Compound  Space group  Case  Theory  Computed smallest direct gap [eV]  lab value
orthorhombic ordered Sr0.5Ca1.5Ge  Pmc21  -  r2SCAN+rVV10  0.657  -
(100) orthorhombic ordered PbSe0.5Te0.5 surface  Pmn21  film 11.4 angstroms in thickness  WC  0.790  bulk PbSe0.5Te0.5 (alloy, Fm-3m): band gap 0.3 eV (300 K, optical gap)